When wurtzite indium antimonide (-0.75% uniaxial strain along [0001]) is calculated with DFT-PBEsol, the mean atomic volume is 34 Å^3/atom. Measurements on unstrained InSb (F-43m) find a volume of 34.12 Å³/atom (diffraction).
When AlB3N4 (Pm) is calculated with r2SCAN+rVV10, the mean atomic volume is 8 Å^3/atom.
We ran DFT-PBEsol on zinc telluride (P6_3mc) (at 1 GPa) and found that its mean atomic volume is 27 Å^3/atom. Experimentally, ZnTe (F-43m) at ambient pressure has a volume of 28.22 Å³/atom (diffraction).
We ran DFT-r2SCAN on Pb3SSe2 (C2/m) and found that its mean atomic volume is 28 Å^3/atom.